When CaLa2SnO6 in R3 is calculated with GGA-PBEsol (remark: without LO-TO splitting), the highest zone-center phonon frequency is 611 cm-1.
When Mg3Cd5S8 in R3m is calculated with GGA-PBEsol (remark: without LO-TO splitting), the highest zone-center phonon frequency is 383 cm-1.
We ran HSE06 on wurtzite ZnO (-2.4% equibiaxial strain in (10-10)) (remark: without LO-TO splitting) and found that its highest zone-center phonon frequency is 558 cm-1. When unstrained ZnO (P63mc) is measured, the highest zone-centre phonon is 551.7 cm⁻¹ (single crystal, 10 K, inelastic neutron scattering).
We ran r²SCAN on Y2B in R-3m (remark: without LO-TO splitting) and found that its highest zone-center phonon frequency is 443 cm-1.
When Zr2SnS2Se4 in P3m1 (+1.2% uniaxial strain along [11-20]) is calculated with rVV10 (remark: without LO-TO splitting), the highest zone-center phonon frequency is 301 cm-1.
When Mg4Cd2TeSe5 in P1 (+1% [001] uniaxial strain) is calculated with r²SCAN (remark: without LO-TO splitting), the highest zone-center phonon frequency is 294 cm-1.
We ran SevenNet-0 (machine-learned potential) on Mo3RuCN3 in Pm (remark: without LO-TO splitting) and found that its highest zone-center phonon frequency is 536 cm-1.
We ran r2SCAN+D3(BJ) on bismuthinite (Bi2S3) (-2.4% [001] uniaxial strain) (remark: without LO-TO splitting) and found that its highest zone-center phonon frequency is 306 cm-1.
When Mo3S2SeTe3 in Cm (external pressure of 6 GPa) is calculated with PET-OMAD-S+D3(BJ) (machine-learned potential) (remark: without LO-TO splitting), the highest zone-center phonon frequency is 424 cm-1.
We ran rVV10 on tetradymite Bi2Te2S (-1% [11-20] uniaxial strain) (remark: without LO-TO splitting) and found that its highest zone-center phonon frequency is 185 cm-1.
When Ta2TiC3 in I4/mmm is calculated with GGA-PBEsol (remark: without LO-TO splitting), the highest zone-center phonon frequency is 717 cm-1.
When orthorhombic Sb2Se3 in Pnma is calculated with LDA (remark: without LO-TO splitting), the highest zone-center phonon frequency is 215 cm-1. Experiment gives it a highest zone-centre phonon of 213.3 cm⁻¹ (orthorhombic Pbnm, single crystal, Raman spectroscopy).